First-principles data

Within PBE+D3(BJ), Bi6Se5Te in P3m1, trigonal (-0.5% biaxial strain in the (0001) plane) is found to have an out-of-plane strain ε⊥ for the (0001) orientation of 0.586 %. Within DFT-LDA, a two-dimensional (2D) nanosheet of SnTe4Zr (+1.6% biaxial strain in its plane) (remark: doubtful) is found to have a density of electronic states g(E) within roughly 0.2 eV on either side of the Fermi level of 0.349 states/eV per atom. Within DFT (PBEsol), ScInN2 in P4/mmm (remark: without LO-TO splitting) is found to have a top zone-centre optical mode of 507 1/cm. O2SnZn in Pm, monoclinic (at 4 GPa) was studied in PET-OMat-S+D3(BJ) (machine-learned potential), where its volume equals 13.9 Å3/atom. Within DFT-LDA, BGa3P4 in R3m, rhombohedral is found to have an electron effective mass of 0.26 m_e. Within DFT (PBEsol), AlF4Tl in I4/mcm, tetragonal (+1.5% biaxial strain in the (110) plane) is found to have an electron effective mass of 0.54 m_e. When unstrained MnO3Sn (R-3) is measured, the volume is 12.02 Å³/atom (diffraction). Within rigid-ion Morse (force field), MnO3Sn in R3c, rhombohedral (-4.5% biaxial strain in the (0001) plane) is found to have a volume of 11.2 Å3/atom. Within DFT-LDA, O6PbSrTi2 in Fm-3m, cubic (on the lattice of BaSrTi2O6) is found to have a shear modulus (VRH average) of 106.0 GPa, a Hill-averaged Young's modulus of 266.1 GPa, an elastic tensor component C11 of 321.6 GPa, an elastic tensor component C12 of 110.9 GPa and an elastic tensor component C44 of 106.5 GPa. InMo3Te3 in P6_3/m, hexagonal (+2% uniaxial strain along [11-20]) was studied in PET-OMAD-S (machine-learned potential), where its E(ε) − E(0) equals 1.009 meV atom⁻¹ and its tension-positive uniaxial stress equals 0.614 GPa. Within DFT (PBE), Al5Ta in R-3c, rhombohedral (+2.25% uniaxial strain along [0001]) is found to have a calculated band gap of 0.00 eV. Fe2Ni3PdPt2 in Pmm2, orthorhombic (-3% uniaxial strain along [001]) was studied in DFT (PBEsol), where its maximum first-shell bond length around nickel equals 2.653 angstrom and its average transverse strain equals 1.165 %. In experiments on unstrained Ge2LaMn2 (I4/mmm), the saturation moment per atom is 0.62 μB (single crystal, 0 K, magnetization). Within DFT-LDA, Ge2LaMn2 in I4/mmm, tetragonal (-1.5% biaxial strain in the (001) plane) is found to have a net magnetization of 0.66 μB/atom. SrCaNb2O6 in Fm-3m (on the lattice of SrCaTi2O6) was studied in rSCAN, where its density of electronic states g(E) within roughly 0.2 eV on either side of the Fermi level equals 0.203 states/eV per atom. Se4WZr in P2/m, monoclinic was studied in PBE+D3(BJ), where its volume equals 21.3 Å3/atom. Within rigid-ion Morse (force field), t-O2Zr (+3% biaxial strain in the (001) plane, other dimensions held) (remark: doubtful) is found to have an E(ε) − E(0) of 44.92 meV atom⁻¹ and an avg. in-plane stress (+ = tension) of 20.27 GPa. Within PBE+U, F6KNi2Rb in P4/mmm, tetragonal is found to have an a-axis length of 5.793 angstrom and a unit-cell parameter c of 4.092 angstrom. Within HSE06 hybrid DFT, Mo4SSeTe6 in P3m1 is found to have a calculated band gap of 0.31 eV. Al2S2Se in P-3m1 was studied in PBE+D3(BJ), where its a-axis length equals 3.646 angstrom, its unit-cell parameter c equals 9.550 angstrom, its calculated density equals 2.976 g/cm3 and its average nearest-neighbor distance ⟨dNN⟩ equals 2.267 angstrom. CrNbS4 in Cmmm, orthorhombic was studied in DFT (PBEsol), where its density of electronic states g(E) within roughly 0.2 eV on either side of the Fermi level equals 0.507 states/eV per atom and its spin polarization near EF equals 25.02 %. Within revPBE+D3(BJ), wurtzite AlN (+1.5% biaxial strain in the (0001) plane, other dimensions held) is found to have an E(ε) − E(0) of 7.299 meV atom⁻¹ and an avg. in-plane stress (+ = tension) of 7.432 GPa. MoO6W in Pmc2_1, orthorhombic (+1% biaxial strain in the (001) plane) was studied in vdW-DF-C09, where its electron effective mass equals 0.90 m_e. Within MACE-MPA-0 (machine-learned potential), GeO8Si3 in C2, monoclinic (-1.6% biaxial strain in the (001) plane) is found to have an E(ε) − E(0) of 1.362 meV atom⁻¹ and an avg. in-plane stress (+ = tension) of -0.876 GPa. Bi2GeSb2Se8Sn in P2, monoclinic was studied in MACE-MPA-0 (machine-learned potential), where its minimum optical phonon frequency ω_min at the Γ point (imaginary modes negative) equals -110.6 1/cm. Within PET-MAD-S 1.6 (machine-learned potential), a two-dimensional (2D) nanosheet of InSb (remark: without LO-TO splitting) is found to have a top zone-centre optical mode of 163 1/cm. TiMo2SiC4 in P3m1 (P3m1 order with 30% unlike pairs) was studied in SevenNet-l3i5 (machine-learned potential), where its K0 equals 189 GPa. Within DFT (PBEsol), Ti in Im-3m (at 2 GPa) (remark: doubtful: it includes the strain energy of another functional's geometry) is found to have an enthalpy relative to the P6/mmm phase of 117.7 meV atom⁻¹. Within r²SCAN+D3(BJ), NbSTe in P-6m2, hexagonal (+1.2% shear strain between [1-100] and [0001]) is found to have a density of electronic states g(E) within roughly 0.2 eV on either side of the Fermi level of 1.098 states/eV per atom, an E(ε) − E(0) of 0.084 meV atom⁻¹ and a shear stress τ of 0.110 GPa. Within r2SCAN meta-GGA, HfZrO4 in R-3m (at 6 GPa) is found to have a calculated direct band gap of 4.222 eV. CoF6K3 in Fm-3m, cubic was studied in DFT-LDA, where its net magnetization equals 0.40 μB/atom. CdS5Zn4 in I-4m2, tetragonal (+2% biaxial strain in the (110) plane) was studied in DFT (PBE), where its a-axis length equals 3.897 angstrom, its unit-cell parameter c equals 28.45 angstrom, its calculated density equals 4.111 g/cm3, its average nearest-neighbor distance ⟨dNN⟩ equals 2.395 angstrom, its d_min(Cd–first shell) equals 2.557 angstrom and its maximum first-shell bond length around cadmium equals 2.557 angstrom. Within r²SCAN+rVV10, Ga2SiTe in P3m1 (+1% biaxial strain in the (0001) plane) is found to have an E(ε) − E(0) of 2.254 meV atom⁻¹ and an avg. in-plane stress (+ = tension) of 1.370 GPa. Within MACE-MPA-0 (machine-learned potential), Ca4O5Zn in I4/mmm, tetragonal is found to have a volume of 13.4 Å3/atom.